Task: estimate the optB88-vdW result for tetragonal NbPPtSi [P4/nmm].
Answer: calculated band gap 0.00 eV

Q: What does HSE06@PBE give for ZrGeO4 [Cmmm]?
A: The calculated band gap is 3.07 eV.

Task: estimate the PBEsol result for rhombohedral Cr₃MnSi₄ [R3] ((0001) in-plane biaxial strain of +1.6%).
Answer: calculated band gap 0.00 eV

Q: What does r2SCAN give for monoclinic As₄MoNb [Cm] (under uniaxial strain of +2.4% in the [010] direction)?
A: The calculated band gap is 0.00 eV.

Q: What does HSE06@PBE give for orthorhombic HfO₅W [Pmn2₁] (under uniaxial strain of -1% in the [100] direction)?
A: The calculated band gap is 2.54 eV.

Q: What does optB86b-vdW give for tetragonal Pb₂SSe [P4/nmm]?
A: The calculated band gap is 0.37 eV.
As measured, PbS0.5Se0.5 (alloy, Fm-3m) has a band gap of 0.33 eV (300 K).

Task: estimate the PBE result for cubic Ba₂BiO₆Ta.
Answer: calculated band gap 2.63 eV
In the lab, Ba2BiO6Ta (R-3) shows a band gap of 3.2 eV (film, 40 nm, optical absorption).

Task: estimate the HSE06@PBE result for Sn2SSe3 [P-3m1] (-2% uniaxial strain along [1-100]).
Answer: calculated band gap 0.97 eV

Q: What does GW (G0W0@PBE) give for zinc-blende InP [F-43m] (+2% biaxial strain in the (001) plane, other dimensions held)?
A: The calculated band gap is 0.57 eV.
When unstrained InP (F-43m) is measured, the band gap is 1.35 eV (300 K).

Q: What does PBE give for rhombohedral Co₃Ni₂Pd₂ [R3m]?
A: The calculated band gap is 0.00 eV.

Task: estimate the HSE06 result for monoclinic HfO₈Ti₂Zr [Cm].
Answer: calculated band gap 5.06 eV

Q: What does HSE06 give for TiWO4 [Cmmm] (on the lattice of TiVO4)?
A: The calculated band gap is 0.00 eV.

Q: What does HSE06@PBE give for SiO2 [P6222] (+3% biaxial strain in the (0001) plane)?
A: The calculated band gap is 7.24 eV.
When unstrained SiO2 (amorphous, fused silica) is measured, the band gap is 9.0 eV (298 K).

Q: What does GW (G0W0@PBE) give for orthorhombic hafnium orthosilicate [Cmmm]?
A: The calculated band gap is 3.76 eV.
When HfSiO4 (amorphous) is measured, the band gap is 6.0 eV.

Task: estimate the PBEsol result for monoclinic NbTaW₂ [P2/m] ((001)-plane biaxial strain: +2%, cell clamped out of plane).
Answer: calculated band gap 0.00 eV

Q: What does HSE06 give for orthorhombic GeO₃Sn [Amm2]?
A: The calculated band gap is 2.29 eV.

Q: What does LDA give for orthorhombic MoNSiW [Pmm2] (under uniaxial strain of +1% in the [010] direction)?
A: The calculated band gap is 0.00 eV.

Task: estimate the PBEsol0 result for cubic thallium hexachlorostannate [Fm3̄m] ((001) in-plane biaxial strain of -2.4%).
Answer: calculated band gap 4.22 eV

Task: estimate the HSE06@PBE result for orthorhombic AlGa₂N₃ [Immm] (under uniaxial strain of -1% in the [100] direction).
Answer: calculated band gap 2.48 eV
Measurements on AlGa2N3 (alloy, P63mc) find a band gap of 4.09 eV (film, photoluminescence peak).

Task: estimate the HSE06@PBE result for a sheet of SrBiTe2F.
Answer: calculated band gap 0.93 eV

Q: What does HSEsol give for tetragonal Ca₂CdH₆ [I4/mmm]?
A: The calculated band gap is 0.56 eV.

Task: estimate the LDA result for RbHg2AsSe [I-4m2].
Answer: calculated band gap 0.00 eV

Q: What does GW (G0W0@PBE) give for In2GaAlP4 [P-4m2] (-0.5% biaxial strain in the (001) plane)?
A: The calculated band gap is 1.99 eV.
When unstrained Al0.25Ga0.25In0.5P (alloy, F-43m) is measured, the band gap is 2.25 eV (disordered alloy, at direct-indirect crossover composition).

Task: estimate the GFN1-xTB (tight binding) result for monoclinic Mo₄S₃Se₄Te [Cm] (under uniaxial strain of +3% in the [100] direction).
Answer: calculated band gap 1.14 eV